First-principles data

Formula & Symmetry & System & Functional & Result & experimental value \\
\hline
Ta₃MoS₇Se & #156 & - & PBE+D3(BJ) & V/N 18.8 Å3/atom & - \\
CaFCl & #216 & - & LDA & min. optical phonon freq. at Γ (imag. as negative) 134.0 1/cm; orientationally averaged electronic relative permittivity εr,∞ 2.878; orientationally averaged refractive index in the long-wavelength limit 1.696; optical anisotropy Δn (ne − no) 0.000 & CaFCl (P4/nmm): refractive index 1.635 (at 589 nm, along c) \\
TeMoO₆ & #127 & at 20 GPa & PBEsol & V/N 11.5 Å3/atom & - \\
MnFe2Pd2Ni7 & Pmm2 & - & SevenNet-l3i5 (machine-learned potential) & V/N 12.0 Å3/atom & - \\
Ag₂ZnMnF₇ (silver zinc manganese fluoride) & #74 & - & PBE+U & calculated gap between occupied and unoccupied bands at the sampled k-points (may overestimate the band gap, reported as 0 below 0.1 eV) 0.35 eV & - \\
ordered Mg₀.₅Cd₀.₅Cl₂ & #10 & - & PBE+D3(BJ) & ΔEf -1.58 eV per atom & - \\
ordered InGa₀.₅Al₀.₅O₃ & #187 & - & LDA & V/N 11.1 Å3/atom & - \\
Ge₂SbGaTe₅ & #156 & - & LDA & V/N 27.0 Å3/atom & - \\